Computed values

According to DFT-PBEsol, the (110) surface of Heusler AlFe2Mn [Fm-3m] (6.0 Å thick layer) (remark: not the ground state) has a density of states within about 0.2 eV of the Fermi level of 1.564 states/eV per atom, a spin polarisation near the Fermi level of 10.83 % and a largest spin moment on one atom of 1.709 μB.

At the HISS level, a neutral Mg-on-Zr antisite (site 2 of 2) in MgZr3 [Pmmn] (32-atom cell) shows a density of states within about 0.4 eV of the Fermi level of 0.742 states/eV per atom.

At the TASK level, CdGaSbTe [R3m] shows a mean electron effective mass of 0.05 m_e.

At the DFT-PBEsol level, the Ti(Ca) defect (site 1 of 3) in Ca6Si2O [P21/c] (on 1 of 24 sublattice sites) shows a substitution energy of 1.66 eV.

At the PET-OMAD-S (machine-learned potential) level, Ti2Ag [I4/mmm] shows a formation energy of -0.08 eV/atom. In experiments on it, the formation enthalpy is -6.901 kJ/mol (powder, direct synthesis calorimetry).

At the DFT-PBEsol level, Lu substituting for Ba in cubic BaFeO3 [Pm-3m] (1 in 8) (remark: doubtful) shows a spin polarisation near the Fermi level of -31.97 %.

According to DFT-r2SCAN, SnY5Te4 [I4/m] has a lattice constant a of 9.802 Å and a lattice constant c of 6.165 Å.

According to MVS, SnRuMnTi [F-43m] (remark: doubtful) has a net magnetic moment of 0.69 μB/atom.

At the DFT-r2SCAN level, the neutral v(Zr) defect (site 3 of 3) in Zr2HfN3 [P-6m2] (48-atom supercell) shows a mean outward shift of the defect site's first shell of neighbours of 0.095 Å and a largest shift of a host atom of 0.096 Å.

At the DFT-PBEsol level, the neutral Nb(Ta) defect (14-fold site) in WNb3Ta4 [P4/mmm] (32-atom supercell) shows a density of states within about 0.4 eV of the Fermi level of 1.231 states/eV per atom.

According to DFT-PBEsol, the (0001) surface of Mo4W3Nb2 [P-3m1] (16.6 Å thick layer) has a surface energy of 3.61 J/m2.

According to DFT-PBEsol, the (001) surface of lithia [P42/mnm] (4.6 Å thick layer) has a surface energy of 1.27 J/m2.

At the DFT-r2SCAN level, the neutral Cu(i) defect in GaInAsSb [P-4m2] (32-atom supercell) shows a largest shift of a host atom of 0.174 Å.

According to DFT-PBEsol, FeTaB4 [P6/mmm] has a lowest optical phonon at the zone centre (negative if imaginary) of 93.74 cm⁻¹.

According to optB88-vdW, AlNi2TaGe2 [I4mm] (remark: doubtful: it includes the strain energy of another functional's geometry) has a formation energy of -0.09 eV/atom.

At the DFT-r2SCAN level, Ag2Rb4As2SeS7 [P1] (near configuration) shows an interaction energy of the pair (negative for attraction) of -0.012 eV.

According to PET-OMat-S+D3(BJ) (machine-learned potential), the (110) surface of CsAuSe3 [C2/c] (11.0 Å film) has a surface energy of 0.29 J/m2.

According to optB88-vdW, Ta2TiSi2 [P4/mbm] has a density of states within about 0.2 eV of the Fermi level of 0.284 states/eV per atom.

At the MACE-MPA-0 (machine-learned potential) level, the neutral v(Pd) defect (site 3 of 4) in Pd8BaP2 [C2/m] (33 atoms per supercell, pure elements as reference) shows a formation energy of 1.16 eV.

According to HISS, gadolinium pyrosilicate [P21/c] has a calculated band gap of 7.33 eV.

According to DFT-r2SCAN, the (110) surface of LaYAuZn [P4mm] (5.1 Å film) has a work function of 3.04 eV.

According to DFT-r2SCAN, Hf2B3 [Cmcm] has a lattice constant a of 3.481 Å, a lattice constant b of 20.10 Å and a lattice constant c of 3.167 Å.

At the WC level, the (100) surface of Cu4Pt2Co [Immm] (6.7 Å thick layer) shows a work function of 4.59 eV.

According to DFT-PBEsol, a neutral As vacancy (site 2 of 3) in Al5As3Sb2 [R3m] (40-atom cell, from the pure elements) has a formation energy of 3.27 eV.